Calculated properties

At the HSE06+D3 level, bismuth pentafluoride (space group Cmc2$_{1}$, no. 36) shows a total magnetic moment per atom of 0.00 μB/atom.
According to HSE06 hybrid DFT, lithium magnesium phosphate (space group R3, no. 146) has a volume per atom of 11.8 A^3/atom. Experimentally, LiMgPO4 (Pnma) has a volume of 10.05 Å³/atom (diffraction).